Computed values

Crystal; Symmetry; System; Method; Remark; Result; observed
NiO; R-3m; -; PBEsol; -; volume 8.7 Å³/atom; NiO (Fm-3m): volume = 9.08 Å³/atom (diffraction)
Pd₃Cu; Cmmm; -; r2SCAN; -; density of states within about 0.2 eV of the Fermi level 1.026 states/eV per atom; -
SnGe5; I-4m2; -; r2SCAN; -; formation energy 0.04 eV/atom; -
V₂InC; P6₃/mmc; -1.5% strain applied along the [1-100] axis; PBEsol; -; mean transverse strain 0.351 %; -
RuSi; Fm-3m; -; r2SCAN; doubtful; density of states within about 0.2 eV of the Fermi level 0.246 states/eV per atom; -
W₃Ge₂Si₄; Fmm2; -; MACE-MPA-0 (machine-learned potential); -; "shear modulus (Hill average) 170.9 GPa; Young's modulus (Hill average) 419.1 GPa; Poisson's ratio (Hill average) 0.226; longitudinal speed of sound in a polycrystal 6.745 km/s; transverse speed of sound in a polycrystal 4.012 km/s; elastic Debye temperature 547.9 K"; -
Zn₂PI; R3m; at 1 gigapascals; HSE06@PBE; -; calculated band gap 1.87 eV; -
EuNb₂O₆; P4/mmm; -2% strain applied along the [001] axis; SevenNet-0 (machine-learned potential); -; "energy relative to the unstrained cell 5.386 meV/atom; uniaxial stress, positive in tension -6.278 GPa"; -
WVO₄; I-4m2; I-4m2 before relaxation; LAK; -; magnetic moment 0.47 μB/atom; -
CsCuO; Cmcm; -; LDA; -; formation energy -1.17 eV/atom; -
TaNb₄C₅; P-6m2; -; PBEsol; -; volume 11.3 Å³/atom; -
CdFe2O4; I41/amd; +2% biaxial strain in the (001) plane, other dimensions held; PBEsol; -; "mean distance to the nearest neighbour 2.046 Å; shortest distance from Fe to its first shell of neighbours 2.023 Å; longest distance from Fe to its first shell of neighbours 2.081 Å"; -